DFT results

revPBE gives a 2D form of MoSeTe a calculated band gap Eg of 1.17 eV.
AM05 gives Pb2ZrTiO6 (P4/mmm) (started as P4/mmm) (remark: doubtful: it includes the strain energy of another functional's geometry) a ΔHf of -2.51 eV/atom.
PET-OMAD-S (machine-learned potential) gives Sc3TiN4 (Pm-3m) a ΔHf of -2.05 eV/atom.
DFT (PBEsol) gives a sheet of InGaS2 (on the lattice of InGaSe2) a lowest zone-centre optic mode frequency (negative when imaginary) of 53.59 cm⁻¹.
PET-OMat-S (machine-learned potential) gives LaSb5O12 (R-3m) (+1.5% biaxial strain parallel to (0001), zero out-of-plane strain) an elastic strain energy of 5.023 meV per atom and a mean biaxial stress (tension positive) of 3.532 GPa.
When BaZrO3 (Pm-3m) is measured, the volume is 14.73 Å³/atom (diffraction). DFT (r2SCAN) predicts that cubic barium zirconate (Pm-3m) has a volume per atom of 14.9 Å3/atom.
Experimentally, BiScO3 (C2) has a volume of 13.73 Å³/atom (diffraction). DFT (PBE) predicts that BiScO3 (I4/mcm) has a volume per atom of 13.4 Å3/atom.
DFT (r2SCAN) gives rutile titanium dioxide a relative total energy (P21/c phase taken as zero) of -26.47 meV per atom.
DFT (PBEsol) predicts that YAlO3 (R32) (+2.4% uniaxial strain along [1-100], other dimensions held) (remark: doubtful) has an orientationally averaged effective hole mass (harmonic average) of 1.703 mₑ.
DFT (PBEsol) predicts that Sr2ScNbO6 (P4/mmm) (remark: doubtful) has an orientationally averaged effective hole mass (harmonic average) of 1.399 mₑ.
PBE+rVV10L gives PbSrNb2O6 (P4/mmm) an average DOS within approximately ±0.2 eV of the Fermi level of 0.315 states/eV per atom.
DFT (PBEsol) gives TaV7N8 (Fmm2) an average DOS within approximately ±0.4 eV of the Fermi level of 0.189 states/eV per atom.
PBE+D3(BJ) predicts that WMoSe3Te (P3m1) has a volume per atom of 20.8 Å3/atom.
DFT (PBEsol) gives smithsonite (zinc carbonate) (+1.6% isotropic strain within the (0001) plane) a calculated lowest direct bandgap of 4.582 eV.
DFT (PBEsol) predicts that MgCd3Zn3Se7 (R3m) has an orientationally averaged effective hole mass (harmonic average) of 0.236 mₑ.
As measured, WC (P-6m2) has a = 2.906, c = 2.837 Å (X-ray diffraction) and a density of 15630 kg/m³ (hexagonal). DFT (PBE) gives delta-tungsten carbide a cell parameter a of 2.923 Å, a cell length c of 2.848 Å, a theoretical density of 15.44 g cm⁻³ and a mean distance to the closest neighbouring atom of 2.208 Å.
Measurements on unstrained CsCl (CsCl type, Pm-3m) find a band gap of 8.3 eV (mostly low-temperature values). DFT (PBEsol) predicts that rock-salt CsCl (Fm-3m) (+0.5% uniaxial strain along [111]) has a calculated lowest direct bandgap of 4.922 eV.
DFT (LDA) gives LaTiO2Se (P4/mmm) a volume per atom of 15.6 Å3/atom.
DFT (PBE) predicts that Mg2PrNi9 (R-3m) has a volume per atom of 13.6 Å3/atom.
CHGNet 0.3.0 (machine-learned potential) predicts that TiNbO4 (I-4m2) (+1.6% biaxial strain in the (001) plane) has an elastic strain energy of 3.762 meV per atom and a mean biaxial stress (tension positive) of 3.208 GPa.
DFT (PBE) gives Hf2MoCN2 (Imm2) a theoretical density of 11.89 g cm⁻³, a mean distance to the closest neighbouring atom of 2.205 Å, a cell parameter a of 3.179 Å, a unit-cell edge length b of 4.503 Å, a cell length c of 9.618 Å and an average distance from the Mo site to its 6 nearest neighbors of 2.277 Å.
DFT (LDA) predicts that TiYLu2O6 (R32) (remark: doubtful: it includes the strain energy of another functional's geometry) has a ΔHf of -3.42 eV/atom.
DFT (r2SCAN) predicts that a 2D form of palladium ditelluride (PdTe2) (strained +1% along both in-plane axes) (remark: without LO-TO splitting) has a highest Γ-point phonon frequency of 213 cm⁻¹.
DFT (LDA) gives Cr4GaAlC2 (P-6m2) a volume per atom of 10.5 Å3/atom.